First-principles data

We ran r2SCAN+U+rVV10 on Cu₂SiO₃ in Pmmn, No. 59 (remark: without LO-TO splitting) and found that its highest zone-center phonon frequency is 1110 cm-1.
We ran r2SCANh on layered perovskite lanthanum dititanate in P2₁, No. 4 (remark: without LO-TO splitting) and found that its highest zone-center phonon frequency is 812 cm-1.
When CsYSnS4 in P-1 is calculated with HSEsol (remark: without LO-TO splitting), the highest zone-center phonon frequency is 318 cm-1.
When Ir₅Ag₃S₉ in R3̄, No. 148 is calculated with hybrid DFT (HSE06) (remark: without LO-TO splitting), the highest zone-center phonon frequency is 430 cm-1.
When LiGdTi2O6 in Cmc21 is calculated with DFT (r2SCAN) (remark: without LO-TO splitting), the highest zone-center phonon frequency is 831 cm-1.
When W₂SnMg₄O₁₂ in R3̄, No. 148 is calculated with DFT (r2SCAN) (remark: without LO-TO splitting), the highest zone-center phonon frequency is 838 cm-1.
Measurements on Nb2Cu3O8 (P-1) find a highest zone-centre phonon of 886 cm⁻¹ (powder, 295 K, Raman). We ran r2SCAN+U on Nb₂Cu₃O₈ in P1̄, No. 2 (remark: without LO-TO splitting) and found that its highest zone-center phonon frequency is 808 cm-1.
When SnZr₃O₈ in I4̄2m, No. 121 is calculated with DFT (r2SCAN) (remark: without LO-TO splitting), the highest zone-center phonon frequency is 717 cm-1.
We ran HSE06+D3 on IrAsS3 in Pnma (remark: without LO-TO splitting) and found that its highest zone-center phonon frequency is 423 cm-1.
When RuTiYO₆ in C2/m, No. 12 is calculated with hybrid DFT (HSE06) (remark: without LO-TO splitting), the highest zone-center phonon frequency is 730 cm-1.
We ran PBE0 on Ti₂Lu₂La₃KO₁₂ in Pn3̄, No. 201 (remark: without LO-TO splitting) and found that its highest zone-center phonon frequency is 760 cm-1.
We ran HSEsol on AlGa₂As₃ in P3m1, No. 156 (remark: without LO-TO splitting) and found that its highest zone-center phonon frequency is 378 cm-1.
When La2CuSbSe4S in Pnma is calculated with r2SCAN+rVV10 (remark: without LO-TO splitting), the highest zone-center phonon frequency is 319 cm-1.
We ran DFT (r2SCAN) on LiZnBS3 in Cc (remark: without LO-TO splitting) and found that its highest zone-center phonon frequency is 863 cm-1.
We ran DFT (r2SCAN) on TiZr₁₅Zn₁₆N₃₂ in P1, No. 1 (remark: without LO-TO splitting) and found that its highest zone-center phonon frequency is 760 cm-1.
When GaMgBaLiS₄ in I4̄, No. 82 is calculated with DFT (r2SCAN) (remark: without LO-TO splitting), the highest zone-center phonon frequency is 352 cm-1.